Computed values

Calculations on Ba3ZnO4 in R-3c, #167 with AM05 yield a volume of 18 Å³ per atom.

With DFT-r2SCAN, we obtain for La6InGa2 in P-62m, #189 a volume of 32 Å³ per atom.

With MACE-MPA-0 (machine-learned potential), we obtain for IrPtNi2Al4 in I4mm, #107 (uniaxial [110] strain of +3%) a volume of 13 Å³ per atom.

With BEEF-vdW, we obtain for WCo7 in Fm-3m a volume of 11 Å³ per atom.

Calculations on Fe5Co3B8 in Cm, #8 with DFT-r2SCAN (remark: doubtful) yield a volume of 8 Å³ per atom.

Experiment gives unstrained C7H5NO5 (P-1) a volume of 10.21 Å³/atom (298 K, diffraction). Calculations on C7H5NO5 in P-1, #2 (ε_biax = +0.75% in the (001) plane) with PET-OMat-S+D3(BJ) (machine-learned potential) yield a volume of 10 Å³ per atom.

With DFT (LDA), we obtain for K2HgF6 in Fm-3m, #225 a volume of 14 Å³ per atom.

Calculations on Cr2NiAu in P4/mmm, #123 (uniaxial [110] strain of -1.2%) with DFT-r2SCAN yield a volume of 14 Å³ per atom.

When Pt (Fm-3m) is measured, the volume is 15.09 Å³/atom (diffraction). With MS-PBEl, we obtain for face-centered cubic platinum a volume of 15 Å³ per atom.

Calculations on ordered ZrPtSn0.25Ge0.25Si0.5 in Pm, #6 (uniaxial [001] strain of +2.4%) with DFT-HSE06 yield a volume of 20 Å³ per atom.

Calculations on Fe5Co6In in Immm (-1.6% biaxial strain in the (001) plane) with MACE-MPA-0 (machine-learned potential) yield a volume of 12 Å³ per atom.

With HISS, we obtain for ScMnF5 in C2/c, #15 a volume of 14 Å³ per atom.

Calculations on Pt2Ti3Al5 in P4/mmm, #123 with MACE-MPA-0 (machine-learned potential) yield a volume of 15 Å³ per atom.

With DFT-r2SCAN, we obtain for TiWCo9Cu in R3m, #160 (uniaxial [1-100] strain of +1.5%) (remark: doubtful) a volume of 11 Å³ per atom.

With PET-OMat-S (machine-learned potential), we obtain for CdGePSb in I212121, #24 a volume of 28 Å³ per atom.

In experiments on VSn2 (Fddd), the volume is 20.24 Å³/atom (diffraction). Calculations on VSn2 in P6222, #180 with DFT-PBEsol yield a volume of 19 Å³ per atom.